Simulation summary

1. β-cristobalite silica (I-42d, no. 122), (110) surface, 8.8 Å slab: PBE electron affinity 4.03 eV; vs observed: SiO2 (phase not stated): electron affinity = 0.9 eV
2. YNbO4 (P2/c): r2SCAN calculated band gap 3.86 eV; vs observed: YNbO4 (monoclinic fergusonite, C2/c): band gap = 4.55 eV (powder, UV-vis diffuse reflectance)
3. tetragonal AgInFe4O8 (I-4m2, no. 119): PBEsol largest spin moment on one atom 3.588 μB
4. Hf2ZrC2N (C2/m): r2SCAN density of states within about 0.4 eV of the Fermi level 0.191 states/eV per atom, energy of mixing from Hf2ZrN3 and Hf2ZrC3 in the C2/m structure -67.81 meV/atom
5. tetragonal ZrSnO4 (I4_1/a, no. 88): PBEsol volume 11.3 Å³/atom
6. monoclinic IrNiSi4 (C2/m, no. 12): LDA volume 14.0 Å³/atom
7. CsCl-type LiAg (Pm-3m, no. 221): PBE+D3 (remark: doubtful: it includes the strain energy of another functional's geometry) energy of formation -0.22 eV/atom
8. hexagonal InTe (indium monotelluride) (P6_3/mmc, no. 194): HSE06@PBE calculated smallest direct gap 0.937 eV; vs observed: InTe (P63/mmc): band gap = 1.8 eV (film, 2 layers, scanning tunnelling spectroscopy)
9. NiAs-type PtSb (P63/mmc), Ga substituting for Pt, 1 in 16: PBE density of states within about 0.4 eV of the Fermi level 0.483 states/eV per atom
10. orthorhombic HfW (Cmmm, no. 65), (100) surface, 10.0 Å slab: PBEsol work function 3.75 eV
11. ZrTaC2 (R-3m), (10-10) surface, 3.7 Å film: SevenNet-0 (machine-learned potential) surface energy 2.61 J/m2
12. orthorhombic InAl2P3 (Imm2, no. 44), (100) surface, 7.9 Å slab: LDA (remark: doubtful: it includes the strain energy of another functional's geometry) surface energy 0.97 J/m2